* Cd1 S1 Se1 Sn1 (space group #160), on the lattice of PbSnSSe: optB88-vdW calculated smallest direct gap 0.577 eV
* B1 In1 N2 (space group #156): DFT (LDA) (remark: without LO-TO splitting) top optical phonon 1152 cm⁻¹
* Ge1 Si3 (space group #160), +2% biaxial strain in the (0001) plane: DFT (r2SCAN) lowest optical phonon at the zone centre (negative if imaginary) 101.0 cm⁻¹
* Bi2 P2 S3 Se1 Te2, freestanding sheet: DFT (PBE) (remark: doubtful) electron affinity 4.5 eV
* intermetallic NiAgCuIn (space group #47): SevenNet-0 (machine-learned potential) volume 15 Å³ per atom
* Sr2ZrNbO6 (space group P4/m): MACE-MPA-0 (machine-learned potential) shear modulus (Hill average) 75.38 GPa, Young's modulus (Hill average) 193.0 GPa, elastic constant C11 217.5 GPa, elastic constant C12 96.10 GPa, elastic constant C13 97.28 GPa, elastic constant C33 321.4 GPa
* magnesium zinc oxide (Mg3ZnO4) (space group #166), -0.75% biaxial strain in the (10-10) plane: optB88-vdW volume 10 Å³ per atom
* intermetallic MnAu2 (space group #139): DFT (PBE) (remark: doubtful: it includes the strain energy of another functional's geometry) energy of formation -0.1 eV per atom
* Ti2Ni2GeSi3 (space group Pm): RPBE (remark: doubtful: it includes the strain energy of another functional's geometry) energy of formation -0.4 eV per atom
* scandium indium gallium oxide (ScInGa2O6) (space group #146): DFT (LDA) volume 11 Å³ per atom
* intermetallic PdNi (space group #166), +0.75% biaxial strain in the (0001) plane: SevenNet-0 (machine-learned potential) energy relative to the unstrained cell 1.209 meV/atom, mean in-plane stress, positive in tension 1.882 GPa
* intermetallic TaW2Mo (space group #15): r2SCAN+rVV10 (remark: doubtful: it includes the strain energy of another functional's geometry) energy relative to the C2/m order with 44% unlike pairs 0.089 meV/atom
* Nb2CN (space group Fd-3m): SevenNet-0 (machine-learned potential) energy relative to the Imma order -4.953 meV/atom
* gallium aluminum antimonide (GaAlSb2) (space group #115): DFT (PBE) volume 30 Å³ per atom
* magnesium scandium sulfide (space group #227): DFT (PBE) (remark: doubtful: it includes the strain energy of another functional's geometry) energy of formation -1.8 eV per atom
* intermetallic CoCu (space group #221): rev-vdW-DF2 density of states within about 0.2 eV of the Fermi level 0.903 states/eV per atom, mean Fermi velocity 3.157 10⁵ m/s, spin polarisation near the Fermi level -71.79 %, largest spin moment on one atom 1.392 μB
* CaMgAsI (space group Pmm2): DFT (PBEsol) lowest optical phonon at the zone centre (negative if imaginary) 33.02 cm⁻¹
* lutetium osmium boride (LuOs3B2) (space group #191), -1.6% biaxial strain in the (10-10) plane: DFT (r2SCAN) density of states within about 0.2 eV of the Fermi level 0.497 states/eV per atom, energy relative to the unstrained cell 9.924 meV/atom, mean in-plane stress, positive in tension -7.615 GPa
* Co3 Ge2 Nb3 Si1 (space group #189), -3% biaxial strain in the (10-10) plane, other dimensions held: DFT (PBEsol) mean distance to the nearest neighbour 2.385 Å, shortest distance from Co to its first shell of neighbours 2.281 Å, longest distance from Co to its first shell of neighbours 2.854 Å
* Ge2 S2 Se1 Te1 (space group #156): DFT (r2SCAN) density of states within about 0.4 eV of the Fermi level 0.352 states/eV per atom
* MnAl (space group Pm-3m), +1.5% shear strain between [110] and [001]: DFT (LDA) density of states within about 0.2 eV of the Fermi level 1.059 states/eV per atom, mean Fermi velocity 2.722 10⁵ m/s, spin polarisation near the Fermi level -81.45 %, largest spin moment on one atom 1.690 μB, energy relative to the unstrained cell 1.082 meV/atom, shear stress 1.900 GPa [experimental value: unstrained MnAl (τ, P4/mmm): ordered moment = 1.94 μB (for Mn)]
* Zn2GeSiN4 (space group Pc), +1% uniaxial strain along [001]: DFT (PBEsol) hole mass (harmonic mean over directions) 0.718 m_e, energy relative to the unstrained cell 0.896 meV/atom, uniaxial stress, positive in tension 2.825 GPa
* intermetallic CaScFe4 (space group #216): DFT (PBE) net moment 0.9 μB per atom
* B2 Ir4 P1 V1 (space group #140): DFT (PBE) largest spin moment on one atom 0.900 μB
* hafnium iron tin germanide (HfFe5Sn2Ge2) (space group #8): DFT (PBE) density 8.572 g/cm³, mean distance to the nearest neighbour 2.555 Å, lattice constant a 9.118 Å, lattice constant b 5.378 Å, lattice constant c 7.169 Å, β of the conventional cell 112.2 °
* FeB-type hafnium monosilicide (space group #62): PET-OMAD-S (machine-learned potential) volume 17 Å³ per atom [experimental value: volume = 16.97 Å³/atom (diffraction)]
* intermetallic Au2In (space group #194): DFT (PBE) density 14.28 g/cm³, mean distance to the nearest neighbour 2.835 Å, lattice constant a 4.851 Å, lattice constant c 5.806 Å, mean distance from the Au site to its first shell of neighbours 3.072 Å
* S1 Se1 Zn2 (space group #156), +0.8% biaxial strain in the (0001) plane: hybrid DFT (HSE06) calculated band gap 2.6 eV
* lead tin sulfide (Pb3SnS4) (space group #123), +0.8% biaxial strain in the (110) plane: PBE0 calculated band gap 0.4 eV
* Sc2O2S (space group P63/mmc), +1.5% uniaxial strain along [1-100], other dimensions held: DFT (PBEsol) hole mass (harmonic mean over directions) 0.831 m_e, energy relative to the unstrained cell 1.933 meV/atom, uniaxial stress, positive in tension 3.423 GPa
* Hf2 S3 Se3 Ti1, freestanding sheet: rev-vdW-DF2 (remark: doubtful) electron affinity 5.4 eV
* C15 ZrMn2 (space group #227): PW91 density of states within about 0.2 eV of the Fermi level 1.015 states/eV per atom, spin polarisation near the Fermi level 41.05 %, largest spin moment on one atom 0.858 μB